Calculated properties

Task: estimate the DFT-PBEsol result for cubic CsPbF3 [Pm-3m].
Answer: V/N 22.2 Å³/atom
When it is measured, the volume is 22.12 Å³/atom (diffraction).

Task: estimate the DFT-PBE result for monoclinic Zr₂Ta₂Si₃Ge [Pm, no. 6].
Answer: near-Fermi-level density of states (DOS, window half-width ≈ 0.4 eV) 0.488 states/eV per atom

Q: What does PET-OMAD-S (machine-learned potential) give for monoclinic Au₃CuSn₂Sb₂ [P2, no. 3] (2 + 2 superlattice)?
A: The bulk modulus B is 90 GPa.

Q: What does DFT (LDA) give for NbWRe2P4 [Pmm2] (1 + 1 superlattice)?
A: The near-Fermi-level density of states (DOS, window half-width ≈ 0.4 eV) is 0.494 states/eV per atom.